DFT results

LDA predicts that Zr3W3Al2C4 (P-3m1) (remark: doubtful: it includes the strain energy of another functional's geometry) has a ΔHf of -0.45 eV/atom.

PBEsol predicts that LiAgCl2 (R-3m, no. 166) has a ΔHf of -1.14 eV/atom.

PBEsol gives Sn3GeO8 (Cmmm) a ΔHf of -1.71 eV/atom.

PBE gives Co3RuGeSi3 (R3, no. 146) a ΔHf of -0.47 eV/atom.

r2SCAN predicts that Li2PdIn (F-43m) has a ΔHf of -0.53 eV/atom.

PET-OMAD-S+D3(BJ) (machine-learned potential) gives InGaBN3 (Cm, no. 8) a ΔHf of -0.46 eV/atom.

LDA gives CaGa2 (P6/mmm, no. 191) (initial space group P6/mmm) a ΔHf of -0.56 eV/atom. In the lab, CaGa2 (P63/mmc) shows a formation enthalpy of -116 kJ/mol (give or take 0.05, at 298 K, by liquid-gallium solution calorimetry).

PET-OMat-S (machine-learned potential) predicts that LiZn (Pm-3m, no. 221) has a ΔHf of -0.17 eV/atom.

LDA predicts that ZrMoSi2 (Pmm2) has a ΔHf of -0.41 eV/atom.

PBE gives BaPbSn2O6 (Amm2) a ΔHf of -1.76 eV/atom.

PBEsol gives AuSn (R-3m, no. 166) a ΔHf of -0.15 eV/atom. Experimentally, AuSn (NiAs type, P63/mmc) has a formation enthalpy of -30.1 kJ/mol, or -0.156 eV/atom (298 K).

LDA gives MnSnN2 (P3m1, no. 156) a ΔHf of -0.21 eV/atom.

rev-vdW-DF2 gives WMoS2Se2 (P-6m2, no. 187) a ΔHf of -0.80 eV/atom.

PBE gives HfNb7C2N6 (Pmm2) a ΔHf of -0.99 eV/atom.

r2SCAN predicts that Ge3SiO8 (Cmmm, no. 65) (remark: doubtful: it includes the strain energy of another functional's geometry) has a ΔHf of -2.10 eV/atom.

MACE-MPA-0 (machine-learned potential) gives SiZr2TiO8 (C2/m, no. 12) a ΔHf of -3.13 eV/atom.

PBE gives rock-salt HfN (Fm-3m) a ΔHf of -1.93 eV/atom. Experiment gives it a formation enthalpy of -369.3 kJ/mol, or -1.914 eV/atom (298 K).

MACE-MPA-0 (machine-learned potential) gives kesterite copper zinc tin sulphide a ΔHf of -0.46 eV/atom. Experiment gives Cu2ZnSnS4 (I-4) a formation enthalpy of -468 kJ/mol, or -0.606 eV per atom (at 298 K, by reaction calorimetry from simple sulphides).

PET-OMat-S+D3(BJ) (machine-learned potential) gives MgZnTe2 (P3m1) a ΔHf of -0.58 eV/atom.

PBE predicts that CdZnGa4O8 (F-43m, no. 216) (remark: doubtful: it includes the strain energy of another functional's geometry) has a ΔHf of -1.66 eV/atom.

PET-MAD-S 1.6 (machine-learned potential) predicts that Au3Pd (Pmmn, no. 59) has a ΔHf of -0.06 eV/atom. Experimentally, Au3Pd (alloy, Fm-3m) has a formation enthalpy of -32 kJ/mol (298 K, direct reaction calorimetry).

PET-MAD-S 1.6 (machine-learned potential) gives TiRu2Al (P4/mmm, no. 123) a ΔHf of -0.80 eV/atom.

LDA predicts that an ultrathin sheet of Cr3Se4 has a ΔHf of -0.30 eV/atom.

r2SCAN gives TaWMo2P4 (Pmm2) a ΔHf of -0.70 eV/atom.